First-principles data

According to r²SCAN, ScAlN$_2$ [P4/nmm, no. 129] (under 1.5 GPa) (remark: without LO-TO splitting) has a highest-frequency Γ mode without LO–TO splitting of 809 cm⁻¹.
At the r²SCAN level, LiYS$_2$ [R$\bar{3}$m, no. 166] shows a minimum optical phonon frequency ω$_{min}$ at the Γ point (imaginary modes negative) of 141.2 cm⁻¹, a mean high-frequency relative permittivity of 5.309, a n$_{avg}$ (long-wavelength limit, mean over directions) of 2.304 and an optical birefringence (extraordinary minus ordinary) of -0.197.
At the HSE level, InGa5Bi6 [P3m1] (-3% biaxial strain in the (0001) plane, other dimensions held) shows a calculated energy band gap of 0.00 eV.
According to GGA-PBEsol, YSF [P-6m2] has a volume of 16.3 A^3/atom. In the lab, YSF (P63/mmc) shows a volume of 19.88 Å³/atom (diffraction).
At the r²SCAN level, Pd2InF8 [C2/m] shows a unit-cell edge length a of 9.019 Å, a b of 6.861 Å, a lattice constant c of 4.929 Å, a volumetric mass density of 5.304 g/cm^3, a mean distance to the closest neighbouring atom of 1.970 Å and a β (conventional cell) of 100.0 deg.
According to r²SCAN, LuAuO [P4/nmm, no. 129] (remark: without LO-TO splitting) has a highest-frequency Γ mode without LO–TO splitting of 572 cm⁻¹.
According to OFR2, Co$_3$NiTe$_8$ [R$\bar{3}$, no. 148] (remark: doubtful: it includes the strain energy of another functional's geometry) has a mixing enthalpy with respect to Pa$\bar{3}$ NiTe$_2$ and Pa$\bar{3}$ CoTe$_2$ of -2.015 meV atom⁻¹.
At the PET-OMat-S (machine-learned potential) level, TaTiNbAu [P4mm] shows a minimum optical phonon frequency ω$_{min}$ at the Γ point (imaginary modes negative) of 92.79 cm⁻¹.
According to GGA-PBEsol, MoVW$_2$ [F$\bar{4}$3m, no. 216] has a density of states within about 0.2 eV of the Fermi energy of 0.455 states/eV per atom, an average band velocity magnitude at E$_F$ of 7.061 10⁵ m/s, a direction-averaged Drude plasma frequency of 7.307 eV and a ρ$_{0λ}$ averaged over transport directions of 7.988 10⁻¹⁶ Ω m².
According to r²SCAN, BAl$_3$P$_3$As [P3m1, no. 156] has an E$_f$ of -0.40 eV atom⁻¹.
At the r²SCAN level, TlScF6 [R-3] (at 10 GPa) (remark: without LO-TO splitting) shows a highest-frequency Γ mode without LO–TO splitting of 601 cm⁻¹.
At the r2SCAN+D3(BJ)-ATM level, Ba$_2$CdGa$_2$O$_6$ [C2/m, no. 12] (remark: without LO-TO splitting) shows a highest-frequency Γ mode without LO–TO splitting of 748 cm⁻¹.
At the AM05 level, Au3AgCu2 [P4/mmm] shows a density of states within about 0.2 eV of the Fermi energy of 0.286 states/eV per atom.
According to r²SCAN, LuScNb$_2$O$_8$ [Cm, no. 8] (constrained to the LuAlNb$_2$O$_8$ lattice) (remark: without LO-TO splitting) has a highest-frequency Γ mode without LO–TO splitting of 934 cm⁻¹.
According to LDA, V$_2$Pt$_3$ [I4/mmm, no. 139] has an E$_f$ of -0.56 eV atom⁻¹.
According to DD-RSH-CAM, In$_3$AlS$_6$ [Cm, no. 8] has a calculated minimum direct energy gap of 2.469 eV.